| formula | symmetry | system | method | remark | result | experiment |
|---|---|---|---|---|---|---|
| BaPbSn2O6 | P4/mmm, tetragonal | - | MACE-MPA-0 (machine-learned potential) | - | GH 79.00 GPa; E_VRH 198.8 GPa; VRH Poisson's ratio 0.258; isotropic aggregate VP 5.554 km s⁻¹; S-wave velocity of the polycrystalline material 3.171 km s⁻¹; ΘD (elastic) 431.9 K | - |
| ordered Ta0.5Nb0.5C | R-3m, rhombohedral | (0001) plane strained biaxially by +3% | PET-MAD-S 1.6 (machine-learned potential) | - | E_strain 22.21 meV atom⁻¹; ⟨σ∥⟩ (tension positive) 11.38 GPa | - |
| In5Sb4As | R3m | - | PET-OMat-S (machine-learned potential) | - | cell volume per atom 35.2 Å^3/atom | - |
| HfNb3S8 | C2/m, monoclinic | - | DFT-PBE | doubtful: it includes the strain energy of another functional's geometry | energy relative to the ordered P-3m1 structure 0.184 meV atom⁻¹ | - |
| AsSI | Pnma | +2% biaxial strain in the (001) plane, other dimensions held | r2SCAN+D3(BJ) | - | E_strain 3.540 meV atom⁻¹; ⟨σ∥⟩ (tension positive) 1.041 GPa | - |
| SrCrSiO5 | C2/c | - | DFT-r2SCAN | - | net magnetization 0.25 Bohr magnetons per atom | - |
| ZrSnS4 | - | sheet, +1.6% uniaxial strain in its plane, at right angles to a shortest lattice vector | DFT-r2SCAN | - | conduction band minimum below the vacuum level 6.30 eV | - |
| Ag6InSi | P4/mmm, tetragonal | (001) plane strained biaxially by +1.5% | DFT-PBE | - | density of states within about 0.2 eV of the Fermi energy 0.310 states/eV per atom; E_strain 1.260 meV atom⁻¹; ⟨σ∥⟩ (tension positive) 0.721 GPa | - |
| iron arsenide | P6_3/mmc, hexagonal | - | DFT-PBE | - | net magnetization 0.44 Bohr magnetons per atom | - |
| MgZn2O3 | P-3m1 | at 3 GPa | DFT-r2SCAN | - | calculated lowest direct bandgap 2.472 eV | MgZn2O3 (alloy, P63mc): band gap 3.99 eV (film, optical transmission) |
| RuCoNiAl | F-43m | - | DFT-r2SCAN | - | net magnetization 0.70 Bohr magnetons per atom | - |
| tantalum(V) nitride | Imm2, orthorhombic | (001) plane strained biaxially by +1.5% | DFT-r2SCAN | - | maximum distance from N to its first-shell neighbors 2.362 Å; out-of-plane strain ε⊥ for the (001) orientation -0.630 % | - |
| RbMgHBr2 | Pmmm, orthorhombic | - | DFT-PBEsol | doubtful | hole conductivity effective mass (directional harmonic mean) 1.469 mₑ | - |
| PbSiAs2 | R3m, rhombohedral | (0001) plane strained biaxially by +0.75% | PBE+D3(BJ) | - | out-of-plane strain ε⊥ for the (0001) orientation -0.177 % | - |
| SiGe2Sb4 | P2_1/m, monoclinic | - | DFT-HSE06 | - | calculated bandgap energy 0.00 eV | - |
| RuNbO4 | Cmmm, orthorhombic | - | PET-OMat-S (machine-learned potential) | - | cell volume per atom 11.5 Å^3/atom | - |